Calculated properties

SnGeS2 (Pmn2_1, orthorhombic) by DFT-LDA (remark: doubtful: it includes the strain energy of another functional's geometry) -> ΔEf -0.49 eV per atom
Mo3WS8 (Imm2) by r²SCAN+rVV10 -> computed band gap Eg 0.99 eV
MgSe (P63mc) by MACE-MPA-0+D3(BJ) (machine-learned potential) -> mean atomic volume 26.1 A^3/atom
Ba2EuInP3 (Pnma, orthorhombic) by PBE+U -> mean atomic volume 30.7 A^3/atom
GeSi2N4 (Pm, monoclinic), ε_biax = +2.4% in the (001) plane, all other strains zero by GFN1-xTB (tight binding) -> effective mass of electrons 0.80 m₀
Mn3PtN (R-3m, rhombohedral), under an applied pressure of 8 GPa by r2SCAN meta-GGA -> magnetic moment per atom 0.00 μB/atom
MoP (P6_3/mmc, hexagonal), ε_biax = +3% in the (0001) plane, all other strains zero by SevenNet-l3i5 (machine-learned potential) (remark: without LO-TO splitting) -> maximum zone-center phonon frequency (no LO-TO splitting) 347 1/cm [expt.: unstrained MoP (P-6m2): highest zone-centre phonon 409 cm⁻¹ (single crystal, Raman at room temperature)]
MnNbAs2 (P-3m1, trigonal), in the MnNbSb2 lattice by DFT (PBE) -> electronic DOS in a window of about ±0.2 eV centered on the Fermi energy 0.439 states/eV per atom, average vF 3.229 10⁵ m/s, spin polarization near the Fermi level -11.04 %, max. atomic spin moment ms 3.834 μ_B
IrWO5 (Amm2), -1.6% biaxial strain in the (001) plane by rSCAN -> electronic DOS in a window of about ±0.2 eV centered on the Fermi energy 0.219 states/eV per atom, total energy per atom referenced to zero strain 13.78 meV per atom, direction-averaged in-plane stress σip (positive for tension) -10.62 GPa
RbAu (Pm-3m, cubic), in the CsAu lattice by DFT (PBE) -> direction-averaged hole mass mh (harmonic mean) 0.288 m₀
MoReS4, sheet by DFT (PBEsol) -> electronic DOS in a window of about ±0.2 eV centered on the Fermi energy 0.496 states/eV per atom
Cs2CaSnBr6 (P4/mmm, tetragonal) by HSE06@PBE -> computed Eg^dir 1.804 eV